Simulation summary

Task: estimate the PBE+U result for Li₂Ni₂SbO₆ [C222₁, orthorhombic].
Answer: volume 10.8 Å³ per atom

Q: What does LDA give for isoferroplatinum (Pt₃Fe) (remark: not the ground state)?
A: The volume is 14.1 Å³ per atom.
When Pt3Fe (Pm-3m) is measured, the volume is 14.42 Å³/atom (diffraction).

Task: estimate the PBE result for Cs2Se [P63/mmc] (at 0.5 GPa).
Answer: volume 42.0 Å³ per atom

Q: What does r²SCAN give for cubic SRO [Pm3̄m, cubic] (2.5 GPa) (remark: doubtful)?
A: The volume is 12.1 Å³ per atom.
Experimentally, SrRuO3 (Pnma) at ambient pressure has a volume of 12.08 Å³/atom (diffraction).

Q: What does RPBE give for LaAg [Pm3̄m, cubic]?
A: The volume is 29.1 Å³ per atom.
Measurements on it find a volume of 26.58 Å³/atom (diffraction).

Q: What does PBEsol give for Y3InAlN5 [Cm]?
A: The volume is 13.1 Å³ per atom.

Q: What does PBEsol give for In₂GaAlO₆ [R3, rhombohedral] (+4.5% equibiaxial strain in (101̄0))?
A: The volume is 11.5 Å³ per atom.

Q: What does PBEsol give for In2NiAg [F-43m]?
A: The volume is 17.5 Å³ per atom.

Q: What does PET-OMAD-S (machine-learned potential) give for Ca2CdCuS4 [P4/mmm]?
A: The volume is 19.9 Å³ per atom.

Q: What does SevenNet-l3i5 (machine-learned potential) give for Ru₃Co₄Ni [Amm2, orthorhombic]?
A: The volume is 11.9 Å³ per atom.

Q: What does MACE-MPA-0+D3(BJ) (machine-learned potential) give for WMo3S4Se4 [Cm] (+4.5% uniaxial strain along [001])?
A: The volume is 19.5 Å³ per atom.

Task: estimate the PET-OMat-S (machine-learned potential) result for D022-TiGa₃ [I4/mmm, tetragonal] (uniaxially strained by -2% along [110]).
Answer: volume 15.7 Å³ per atom
As measured, unstrained TiGa3 (I4/mmm) has a volume of 15.75 Å³/atom (diffraction).

Q: What does GFN1-xTB (tight binding) give for Ti₃CN₂ [Fmmm, orthorhombic]?
A: The volume is 9.4 Å³ per atom.

Q: What does PBEsol give for Cd₃SeTe₂ [Imm2, orthorhombic] (+1.5% equibiaxial strain in (010))?
A: The volume is 32.3 Å³ per atom.

Task: estimate the PET-OMAD-S (machine-learned potential) result for Ti₄VCN₄ [Immm, orthorhombic] (-1% equibiaxial strain in (001)).
Answer: volume 9.1 Å³ per atom

Task: estimate the r²SCAN result for MgGeN₂ (magnesium germanium nitride) [P3m1, trigonal].
Answer: volume 11.9 Å³ per atom

Q: What does PBEsol give for Li₄WO₄ [I4/m, tetragonal]?
A: The volume is 10.2 Å³ per atom.

Task: estimate the SevenNet-l3i5 (machine-learned potential) result for α-cesium chloride.
Answer: volume 37.5 Å³ per atom
In experiments on it, the volume is 34.84 Å³/atom (diffraction).

Task: estimate the PBEsol result for BaRhAgAs₂ [I4̄m2, tetragonal].
Answer: volume 21.5 Å³ per atom

Q: What does MACE-MPA-0 (machine-learned potential) give for Zn₄Ga₂O₇ [P6₃/mmc, hexagonal] (uniaxially strained by +1.5% along [112̄0])?
A: The volume is 11.8 Å³ per atom.

Q: What does PBEsol give for ZrGeSi₂O₈ [C2/m, monoclinic] (4 GPa)?
A: The volume is 9.3 Å³ per atom.

Task: estimate the PET-OMAD-S (machine-learned potential) result for Ba₂GaPO₆ [Pmm2, orthorhombic].
Answer: volume 13.3 Å³ per atom

Q: What does MACE-MPA-0 (machine-learned potential) give for InGaAlP3 [Imm2]?
A: The volume is 22.7 Å³ per atom.

Q: What does MACE-MPA-0 (machine-learned potential) give for cubic perovskite lanthanum ferrite (2.5 GPa)?
A: The volume is 12.2 Å³ per atom.
Measurements on LaFeO3 (Pnma) at ambient pressure find a volume of 12.10 Å³/atom (50 K, diffraction).